formula; space group; system; measured; theory; remark; result
4H-Au; P63/mmc; (0001) surface, 16.8 Å film; -; RPBE; -; electronic density of states near the Fermi level (within about 0.2 eV) 0.306 states/eV per atom
montroydite (HgO); Pnma; neutral O vacancy, 32-atom cell; undoped HgO (Pnma): band gap 1.9 eV (powder); r2SCAN+rVV10; -; "calculated largest gap near E_F 1.710 eV; calculated energy gap between occupied and unoccupied states 1.710 eV"
orthorhombic Mg₆SiGe₂; Immm; (100)-oriented surface, thickness t = 9.1 Å; -; SevenNet-0+D3(BJ) (machine-learned potential); -; surface energy σ 1.0 J/m²
WTeSe; -; two-dimensional structure; -; DFT-PBE; doubtful: it includes the strain energy of another functional's geometry; enthalpy of mixing from the two-dimensional end members WTe₂ and WSe₂ of the same structure type -10.52 meV/atom
cubic ZrC; -; (110)-oriented surface, thickness t = 8.3 Å; -; DFT-PBEsol; -; electronic density of states near the Fermi level (within about 0.2 eV) 0.472 states/eV per atom
cubic ordered SnSe₀.₂₅S₀.₇₅; Pm-3m; -; SnSe0.25S0.75 (alloy, orthorhombic, Pnma): smallest direct gap 1.2 eV (film, UV-Vis transmission); hybrid DFT (HSE06); doubtful: the step to a band edge, which was taken from another method's bands, may not hold here; calculated band gap 0.0 eV
rhombohedral CoAg; R-3m; (11-20)-oriented surface, thickness t = 9.5 Å; -; DFT-PBE; -; "electronic density of states near the Fermi level (within about 0.2 eV) 1.075 states/eV per atom; spin polarization ratio near the Fermi energy -69.30 %; maximum local spin moment 1.889 μB"
tetragonal Pt₂Si; -; -; -; DFT-PBEsol; -; electronic density of states near the Fermi level (within about 0.4 eV) 0.278 states/eV per atom
orthorhombic Pt₅Ga₃; Cmmm; gallium-site silicon (next to 2 Ga and 10 Pt), 1 out of 12; -; DFT-PBEsol; -; substitutional energy 0.3 eV
r-BN; -; two-dimensional structure, 1-layer slab; BN (cubic, F-43m): electron affinity -0.3 eV; DFT (LDA); -; E_vac − E_CBM 1.5 eV
Al3InAsSb3; R3m; (11-20) surface, 17.3 Å film; -; rev-vdW-DF2; -; E_vac − E_CBM 4.3 eV
orthorhombic Zn₂Al₃; Immm; -; -; DFT-PBEsol; -; "cell length a 2.782 Å; lattice constant b 3.922 Å; unit-cell parameter c 14.24 Å; crystal density 4.526 g cm⁻³; mean nearest-neighbour distance 2.782 Å; minimum interatomic distance 2.782 Å"
rhombohedral ordered LiMg₀.₇₅Cd₀.₂₅; R-3m; magnesium-site gold (14-fold site), with 16.7% gold; -; DFT (LDA); -; electronic density of states near the Fermi level (within about 0.4 eV) 0.355 states/eV per atom
Mn3Ga; P63/mmc; -; -; SevenNet-0 (machine-learned potential); -; mean atomic volume 12 Å³/atom
β-InSe; -; two-dimensional structure, 2-layer; InSe (P63/mmc): band gap 1.34 eV (as the energy of the lowest free exciton, at 17 K, by optical absorption, on a single crystal); HSE06+D3(BJ)-ATM; -; calculated band gap 1.8 eV
HfOS; P213; (001) surface, 5.6 Å film; -; HSE06@PBE; -; calculated band gap 3.8 eV
cuprite Cu₂O; -; (111)-oriented surface, thickness t = 7.3 Å; Cu2O (cuprite, Pn-3m): electron affinity 3.1 eV (300 K, approximate); DFT-PBE; -; E_vac − E_CBM 4.3 eV
tetragonal Hf₅Te₄; I4/m; (001)-oriented surface, thickness t = 3.8 Å; -; DFT-PBE; -; "mean nearest-neighbour distance 2.823 Å; film thickness (nucleus to nucleus) 3.199 Å; minimum interatomic distance 2.797 Å"
InGa2PAs2; Imm2; (100) surface, 6.1 Å film; -; HSE06@PBE; -; ionization potential (IP) 5.4 eV
willemite-II Si3N4; I-43d; Al substituting for Si, 16.7% Al; -; BLYP; -; "total spin moment m_s of the cell 1 μB; maximum local spin moment 0.105 μB"
orthorhombic Sb₂Se₃; Pnma; two-dimensional structure, 2-layer; bulk Sb2Se3 (orthorhombic, Pnma): smallest direct gap 1.17 eV (298 K); DFT (LDA); -; calculated min. direct gap 0.780 eV
1T-TiTe₂; P-3m1; two-dimensional structure, 4-layer; -; DFT (LDA); -; electronic density of states near the Fermi level (within about 0.2 eV) 0.482 states/eV per atom
rock-salt HfC; Fm-3m; (001) surface, 6.9 Å film; -; DFT-PBE; -; electronic density of states near the Fermi level (within about 0.2 eV) 0.166 states/eV per atom
GaAlP2; R3m; neutral Ga vacancy, 28-atom cell, from the pure elements; -; DFT (LDA); doubtful: it includes the strain energy of another functional's geometry; E_f 4.9 eV